According to r2SCAN, tetragonal Ga3InSb4 in P-4m2, tetragonal (ordered P-4m2 structure) has an average volume per atom of 30 Å^3/atom.

Experiment gives unstrained HgNa2O2 (I4/mmm) a volume of 15.49 Å³/atom (diffraction). At the PBE level, tetragonal HgNa2O2 in I4/mmm, tetragonal (+2.4% (001) biaxial strain) shows an average volume per atom of 17 Å^3/atom.

According to SevenNet-0 (machine-learned potential), AlNbO4 in Pbcn (+2.4% biaxial strain in the (001) plane) has an average volume per atom of 11 Å^3/atom.

At the PBE+D3 level, HgZn3S3Te in Cm shows an average volume per atom of 23 Å^3/atom.

According to MACE-MPA-0 (machine-learned potential), orthorhombic NiPdSi2 in Pmc2_1, orthorhombic has an average volume per atom of 13 Å^3/atom.

According to GFN1-xTB (tight binding), orthorhombic Al2GaAs3 in Imm2, orthorhombic (+1% (001) biaxial strain) has an average volume per atom of 23 Å^3/atom.

At the PET-OMAD-S (machine-learned potential) level, orthorhombic Ta2NS in Amm2, orthorhombic shows an average volume per atom of 14 Å^3/atom.

At the PET-OMAD-S (machine-learned potential) level, GeZnTe2 in I4/mcm shows an average volume per atom of 24 Å^3/atom.

When AgCsO (I4/m) is measured, the volume is 27.01 Å³/atom (diffraction). At the PBE level, orthorhombic AgCsO in Cmcm, orthorhombic shows an average volume per atom of 32 Å^3/atom.

According to vdW-DF, TiSn2S3Se3 in P3m1 (-2.4% biaxial strain in the (0001) plane) has an average volume per atom of 25 Å^3/atom.

As measured, SnO2 (P42/mnm) at ambient pressure has a volume of 11.91 Å³/atom (diffraction). According to PET-MAD-S 1.6 (machine-learned potential), trigonal SnO2 in P3_221, trigonal (under 4 GPa pressure) has an average volume per atom of 14 Å^3/atom.

According to LDA, trigonal ZnHgMgS3 in P3m1, trigonal (-2.4% (0001) biaxial strain) has an average volume per atom of 21 Å^3/atom.

At the Stillinger-Weber (force field) level, rhombohedral ZnCdS2 in R3m, rhombohedral shows an average volume per atom of 22 Å^3/atom.

According to PET-OMat-S (machine-learned potential), monoclinic CrTiHf2N4 in P2/m, monoclinic (+0.5% (100) biaxial strain) has an average volume per atom of 11 Å^3/atom.

Measurements on FeTe2 (Pnnm) find a volume of 21.44 Å³/atom (diffraction). At the r2SCAN level, marcasite FeTe2 shows an average volume per atom of 21 Å^3/atom.

In experiments on SiO2 (Fd-3m), the volume is 15.04 Å³/atom (diffraction). According to PBEsol+U, SiO2 in Fd-3m has an average volume per atom of 17 Å^3/atom.